First-principles data

HfSi2C3 (P3m1) by PBE → calculated smallest direct gap 1.093 eV
TaO2F (P42/mmc) by PBE → lattice constant a 3.979 Å, lattice constant c 7.768 Å, density 6.263 g/cm³, mean distance to the nearest neighbour 1.966 Å, shortest distance from Ta to its first shell of neighbours 1.942 Å, longest distance from Ta to its first shell of neighbours 1.990 Å
rhombohedral ScF3 (R-3c) by PBEsol (remark: without LO-TO splitting) → highest zone-center phonon frequency 637 cm-1; vs measured: ScF3 (Pm-3m): highest zone-centre phonon 520 cm⁻¹ (powder, infrared absorption band)
GeSe, sheet, +0.8% biaxial strain in its plane by HSE06@PBE → calculated smallest direct gap 1.333 eV
CdHgO2 (P4/mmm), +0.8% isotropic strain within the (001) plane by PBEsol → density of states within about 0.2 eV of the Fermi level 0.166 states/eV per atom, mean Fermi velocity 3.668 10⁵ m/s
Zr3Fe4Sb2 (P-62m) by PBE → volume 17.1 Å³/atom
LuNbC2 (R-3m) by PET-OMat-S (machine-learned potential) → volume 12.7 Å³/atom
Lu3V3Sb4 (I-43d) by PBE → formation energy -0.17 eV/atom
Ti3NiSi4 (Pmc21), (001) plane strained biaxially by +1%, remaining dimensions unchanged by PBE → density of states within about 0.4 eV of the Fermi level 0.571 states/eV per atom, energy relative to the unstrained cell 2.649 meV/atom, mean in-plane stress, positive in tension 3.133 GPa
T-La2CuO4 (I4/mmm), +2.4% biaxial strain in the (110) plane by PBEsol → volume 13.5 Å³/atom; vs measured: unstrained La2CuO4 (Cmce): volume 13.58 Å³/atom (diffraction)
AlN by HSE06 → calculated smallest direct gap 5.691 eV; vs measured: band gap 6.28 eV
Ga4TeSe2S (P3m1), +1.5% isotropic strain within the (0001) plane by PBE+D3(BJ) → volume 25.5 Å³/atom
FeNiB (Ima2), at a pressure of 16 GPa by SCAN → density of states within about 0.2 eV of the Fermi level 0.519 states/eV per atom, spin polarisation near the Fermi level -54.36 %, largest spin moment on one atom 2.358 μB
AuScZn2 (Fm-3m) by vdW-DF-cx → volume 15.9 Å³/atom
HfZrSnTe6 (P3m1) by LAK → density of states within about 0.2 eV of the Fermi level 0.188 states/eV per atom
LaGaBi2O6 (R3) by HSE06 → calculated smallest direct gap 3.605 eV